Q: What does EAM (force field) give for alpha-titanium (P6_3/mmc)?
A: The volume is 17.9 Å³ per atom.
In experiments on Ti (P63/mmc), the volume is 17.66 Å³/atom (diffraction).

Task: estimate the SCAN result for cubic LAO (Pm-3m) (biaxial ε_∥ = -3%, (110) plane).
Answer: volume 10.3 Å³ per atom
In experiments on unstrained LaAlO3 (Pm-3m), the volume is 11.11 Å³/atom (diffraction).

Q: What does GLLB-SC give for rhombohedral Cd2TiSnO6 (R3) (biaxial ε_∥ = +2%, (0001) plane) (remark: doubtful)?
A: The hole mass (harmonic mean over directions) is 1.733 m_e.

Task: estimate the PBE result for hexagonal Zr4LiAlC2 (P-6m2).
Answer: volume 18.2 Å³ per atom

Task: estimate the PBEsol result for monoclinic TaNbN (Cm) (biaxial ε_∥ = +1.5%, (001) plane).
Answer: lattice constant a 5.339 Å, lattice constant b 9.249 Å, lattice constant c 4.868 Å, density 11.93 g/cm³, mean distance to the nearest neighbour 2.150 Å and shortest distance from Nb to its first shell of neighbours 2.156 Å

Q: What does r2SCAN give for rhombohedral YSc2Ga2N5 (R3m)?
A: The volume is 11.2 Å³ per atom.

Q: What does PBE give for La2ScAlO6 (R-3)?
A: The energy of formation is -3.41 eV per atom.

Task: estimate the PBE+D3(BJ) result for monoclinic SnZrS2Se2 (P2/m).
Answer: density 5.050 g/cm³, mean distance to the nearest neighbour 2.622 Å, lattice constant a 5.917 Å, lattice constant b 3.702 Å, lattice constant c 6.489 Å and β of the conventional cell 91.82 °

Task: estimate the PBEsol result for tetragonal ordered In0.5Ga0.5N (P-4m2) (+3% [110] uniaxial strain).
Answer: lattice constant a 3.372 Å, lattice constant c 4.736 Å, density 6.562 g/cm³, mean distance to the nearest neighbour 2.022 Å, shortest distance from N to its first shell of neighbours 1.981 Å and longest distance from N to its first shell of neighbours 2.146 Å

Q: What does Stillinger-Weber (force field) give for trigonal ordered ZnS0.5Se0.5 (P3m1) (biaxial ε_∥ = +2%, (0001) plane) (remark: without LO-TO splitting)?
A: The top optical phonon is 435 cm⁻¹.

Task: estimate the rev-vdW-DF2 result for orthorhombic ZrSi3C4 (Pmm2) (lattice fixed to that of GeSi3C4).
Answer: mean distance to the nearest neighbour 1.691 Å and mean distance from the Zr site to its 3 nearest neighbours 1.967 Å

Q: What does HSEsol give for wurtzite magnesium telluride (-3.6% (0001) biaxial strain, out-of-plane dimension fixed)?
A: The calculated smallest direct gap is 3.404 eV.
When unstrained MgTe (β, wurtzite, P63mc) is measured, the band gap is 3.49 eV (direct).